Formula & Symmetry & System & Functional & Remark & Result & experimental value \\
\hline
cristobalite-type boron arsenate & - & +2.4% biaxial strain in the (110) plane & DFT (PBEsol) & - & lowest q = 0 optical phonon frequency ν_opt (minus sign if imaginary) 186.9 cm^-1; lattice thermal conductivity (κ_xx + κ_yy + κ_zz)/3 at room temperature 35.17 W/m-K; in-plane (⊥ c) lattice thermal conductivity at room temperature 36.30 W/m-K; c-axis lattice thermal conductivity at room temperature 32.92 W/m-K; directionally averaged lattice thermal conductivity at room temperature without isotope scattering 35.25 W/m-K & - \\
CuInSTe & I2_12_12_1 & - & PBEsol+D3 & - & calculated E_gap 0.0 eV & - \\
Ba2RaSe3 & P-3m1 & - & PET-MAD-S 1.6 (machine-learned potential) & - & atomic volume 38 Å³ per atom & - \\
InMo3 & P4/mmm & on the lattice of Ta3In & PBEsol+SOC & - & calculated E_gap 0.0 eV & - \\
indium(I) selenide & P-3m1 & -1% biaxial strain in the (11-20) plane & r²SCAN+rVV10 & - & density of states within about 0.2 eV of the Fermi energy 0.292 states/eV per atom; mean Fermi velocity ⟨v_F⟩ 8.532 10⁵ m/s & - \\
AgLuSe3Sr & Cmcm & - & DFT (PBEsol) & - & total (electronic + ionic) dielectric constant 19 & - \\
YNbN2 & P63/mmc & - & DFT (PBEsol) & - & incompressibility 253 GPa & - \\
TiMoGe & Pmm2 & on the lattice of TiNbGe & DFT (r2SCAN) & doubtful & ħω_p (directional average) 2.627 eV & - \\
Ga3HgTi4 & I4/mmm & - & hybrid DFT (HSE06) & - & atomic volume 16 Å³ per atom & - \\
B2 RuAl & Pm-3m & - & DFT (PBEsol) & - & electron-phonon resistivity at 300 K 7 micro-ohm cm & resistivity 14.3 μΩ cm (polycrystal, 300 K, van der Pauw) \\
MoSe3TeZr & P3m1 & - & r²SCAN+rVV10 & - & cell parameter a 3.517 Å; unit cell dimension c 13.46 Å; ρ 6.355 g cm⁻³; mean NN distance 2.650 Å; shortest Te nearest-neighbour distance 2.904 Å; longest Te–neighbour distance in the first coordination sphere 2.904 Å & - \\
KNaRbSb & P6_3mc & - & r²SCAN0 & - & calculated E_gap 1.7 eV & - \\